First-principles data

hexagonal Th<sub>7</sub>Rh<sub>3</sub> (space group P6<sub>3</sub>mc) by HSE06+D3 → lattice constant a 9.777 Å, lattice constant c 6.169 Å [experiment: a = 10.031, c = 6.287 Å (D102)]
LaAu2Ge2 (space group I4/mmm) by vdW-DF2 → lattice constant a 4.788 Å, lattice constant c 10.582 Å [experiment: a = 4.422, c = 10.45 Å (ThCr2Si2-type tetragonal, 300 K, powder XRD)]
Ce1 Ru2 Si2 (space group I4/mmm) by r2SCAN → lattice constant a 4.202 Å, lattice constant c 9.716 Å [experiment: a = 4.185, c = 9.794 Å (diffraction)]
KCN (space group Pmmn) by HSE06 → lattice constant a 4.236 Å, lattice constant b 6.180 Å, lattice constant c 5.306 Å [experiment: a = 4.192 Å (5 K, neutron powder diffraction, on the paper's own axes)]
MnP-type PtGe (space group Pnma) by r2SCAN → lattice constant a 5.764 Å, lattice constant b 3.719 Å, lattice constant c 6.131 Å [experiment: a = 5.732, b = 3.701, c = 6.088 Å (diffraction, on the paper's own axes)]
low-temperature GeS<sub>2</sub> (space group Fdd2) by r2SCAN → lattice constant a 11.673 Å, lattice constant b 22.712 Å, lattice constant c 7.280 Å [experiment: a = 11.66, b = 22.34, c = 6.86 Å (diffraction, on the paper's own axes)]
orthorhombic PbBiO<sub>2</sub>Cl (space group Cmcm) by revPBE+D3 → lattice constant a 5.663 Å, lattice constant b 12.277 Å, lattice constant c 5.613 Å [experiment: a = 5.627, b = 12.425, c = 5.575 Å (diffraction, on the paper's own axes)]
Li2BeF4 (space group R-3) by r2SCAN → lattice constant a 13.278 Å, lattice constant c 8.876 Å [experiment: a = 13.29, c = 8.91 Å (diffraction)]